Calculated properties

Calculations on Zn2TiO4 (dizinc titanate) (Pbam, No. 55) with HSE06 yield a theoretical Eg (direct) of 3.917 eV. Experimentally, Zn2TiO4 (cubic inverse spinel, Fd-3m) has an optical gap of 3.56 eV (direct Tauc plot, phase assigned within multiphase powder, diffuse reflectance Tauc plot).
With CAM-B3LYP, we obtain for SrGeP2O8 (C2/m, No. 12) an atomic volume of 12.4 Å³ per atom. When SrGeP2O8 (C2/c) is measured, the volume is 12.17 Å³/atom (293 K, diffraction).
With LDA, we obtain for Pd3Si (Pm-3m, No. 221) (fixed Ni3Si cell) an average DOS within approximately ±0.2 eV of the Fermi level of 0.240 states/eV per atom and an average Fermi velocity of 3.570 10⁵ m/s.
Calculations on PbSc2GeO6 (R3) with optB88-vdW yield an electron band mass of 0.78 m_0.
With OFR2, we obtain for CGe2Si5 (P3m1, No. 156) (shear strain of +2.25% between the [11-20] and [1-100] directions) an average DOS within approximately ±0.2 eV of the Fermi level of 0.069 states/eV per atom.
Calculations on AsPO4 (Cmcm, No. 63) with B1WC yield a theoretical energy band gap of 5.09 eV.
With r2SCAN+SOC, we obtain for HfZrPdZn (P4mm, No. 99) an E_form of -0.43 eV atom⁻¹.
With PET-OMat-S (machine-learned potential), we obtain for Ir4Ga3Ge (P4/mmm) a Voigt–Reuss–Hill shear modulus of 57.88 GPa, an E_Hill of 158.8 GPa, an elastic stiffness constant C11 of 356.6 GPa, an elastic stiffness constant C12 of 80.24 GPa, an elastic stiffness constant C13 of 181.2 GPa and an elastic stiffness constant C33 of 255.7 GPa.